Calculated properties

formula & symmetry & system & theory & remark & calculated VBM–CBM gap [eV] & measured \\
\hline
Hg$_3$AsS$_4$Cl & P6$_3$mc, hexagonal & on the r2SCAN structure & an optimally tuned hybrid with spin-orbit coupling & - & 2.65 & optical gap = 2.41 eV (taken as an indirect gap, at room temperature, from a Tauc plot of absorption, on a single crystal) \\
Ba$_3$Bi$_2$TeO$_9$ & P$\bar{3}$c1, trigonal & on the r2SCAN structure & QSGW with the vertex & - & 4.34 & - \\
Tl$_3$AsSe$_3$ (thallium arsenic selenide) & R3m, rhombohedral & on the r2SCAN+rVV10 structure & DD-r2SCANH with spin-orbit coupling & - & 1.07 & band gap = 1.3 eV \\
RbCuZrS$_3$ & Cmcm, orthorhombic & on the r2SCAN structure & HSE & - & 1.50 & band gap = 1.44 eV (diffuse reflectance) \\
forsterite (dimagnesium silicate) & Pnma, orthorhombic & on the r2SCAN structure & HSE06 with spin-orbit coupling & - & 6.69 & optical gap = 7.5 eV (forsterite, single crystal, onset of absorption, possibly excitonic, band gap may be higher, optical transmission) \\
monoclinic hafnium(IV) oxide & - & on the r2SCAN structure & PBEsol with its own U and V & - & 4.80 & band gap = 5.8 eV (monoclinic) \\
Li(H2SeO3)(HSeO3) & Pc & - & r2SCANh & - & 5.70 & optical gap = 4.9 eV (single crystal, 298 K, approximate value, optical absorption edge) \\
orthorhombic lanthanum scandium oxide & - & on the r2SCAN structure & HISS & - & 6.78 & band gap = 6.0 eV (onset of optical conductivity) \\
cubic zirconium(IV) oxide & Fm$\bar{3}$m, cubic & - & B3LYP & - & 5.24 & band gap = 5.8 eV (cubic fluorite, indirect) \\
SrTa$_2$O$_6$ (strontium metatantalate) & Pnma, orthorhombic & on the r2SCAN structure & PBEsol with ACBN0's U's & - & 5.02 & band gap = 4.4 eV (powder, diffuse-reflection absorption spectroscopy) \\
Zn$_2$In$_2$S$_5$ & R3m, rhombohedral & on the r2SCAN+rVV10 structure & DD-RSH-CAM with spin-orbit coupling & - & 1.19 & band gap = 2.5 eV (IIIa, 300 K, direct, E perpendicular to c, reflection) \\
CsSc(SeO$_3$)$_2$ & Pnma, orthorhombic & - & BLYP & it relaxed far from the starting structure & 4.07 & optical gap = 5.2 eV (298 K, UV-vis diffuse reflectance) \\